DFT results

[EAM (force field)] B2 NiAl (space group Pm-3m): Hill shear modulus = 24.29 GPa, modulus of elasticity (Hill average) = 67.39 GPa, stiffness matrix element C11 = 104.1 GPa, stiffness matrix element C12 = 97.26 GPa, stiffness matrix element C44 = 65.40 GPa, isotropic Poisson ratio (VRH) = 0.387 [experiment: shear modulus 70 GPa (single crystal, aggregate average of measured single-crystal constants), Young's modulus 206 GPa (B2), C11 212 GPa, C12 135.4 GPa (single crystal), C44 112.1 GPa (B2), Poisson's ratio 0.31 (single crystal, aggregate average of measured single-crystal constants)]
[PET-MAD-S 1.6 (machine-learned potential)] Ti4W3IrSi8 (space group Pm) (remark: doubtful: it relaxed to a cell whose proportions differ from the given one's by over 8%): Hill shear modulus = 57.94 GPa, modulus of elasticity (Hill average) = 156.6 GPa, isotropic Poisson ratio (VRH) = 0.351, longitudinal sound velocity v_l (polycrystalline) = 5.464 km s⁻¹, aggregate shear-wave velocity V_S = 2.619 km s⁻¹, θ_D from elastic constants = 361.6 K
[TPSS] rock-salt SnSe (space group Fm-3m): Hill shear modulus = 28.86 GPa, modulus of elasticity (Hill average) = 73.06 GPa, stiffness matrix element C11 = 134.4 GPa, stiffness matrix element C12 = 10.76 GPa, stiffness matrix element C44 = 16.36 GPa, isotropic Poisson ratio (VRH) = 0.266 [experiment: SnSe (Pnma): Poisson's ratio 0.37 (ultrasonic pulse echo); SnSe (α, Pnma): shear modulus 16 GPa, Young's modulus 39 GPa]
[PBE] TaNbN2 (space group Imm2): Hill shear modulus = 245.7 GPa, modulus of elasticity (Hill average) = 589.0 GPa, isotropic Poisson ratio (VRH) = 0.199, longitudinal sound velocity v_l (polycrystalline) = 7.534 km s⁻¹, aggregate shear-wave velocity V_S = 4.619 km s⁻¹
[rigid-ion Morse (force field)] Ba2SrTi3O9 (space group P-3m1): Hill shear modulus = 89.53 GPa, modulus of elasticity (Hill average) = 227.3 GPa, stiffness matrix element C11 = 311.1 GPa, stiffness matrix element C12 = 104.0 GPa, stiffness matrix element C13 = 78.63 GPa, stiffness matrix element C33 = 334.9 GPa
[PET-MAD-S 1.6 (machine-learned potential)] GaInO3 (space group R3): Hill shear modulus = 76.07 GPa, modulus of elasticity (Hill average) = 197.0 GPa, stiffness matrix element C11 = 336.6 GPa, stiffness matrix element C12 = 140.7 GPa, stiffness matrix element C13 = 78.44 GPa, stiffness matrix element C33 = 223.8 GPa
[PET-OMat-S (machine-learned potential)] YPd4B (space group P6/mmm): Hill shear modulus = 51.52 GPa, modulus of elasticity (Hill average) = 137.4 GPa, stiffness matrix element C11 = 214.8 GPa, stiffness matrix element C12 = 105.3 GPa, stiffness matrix element C13 = 87.29 GPa, stiffness matrix element C33 = 247.2 GPa
[PET-MAD-S 1.6 (machine-learned potential)] TaNb3N4 (space group Pmm2) (remark: doubtful: it relaxed to a cell whose proportions differ from the given one's by over 8%): Hill shear modulus = 116.1 GPa, modulus of elasticity (Hill average) = 305.6 GPa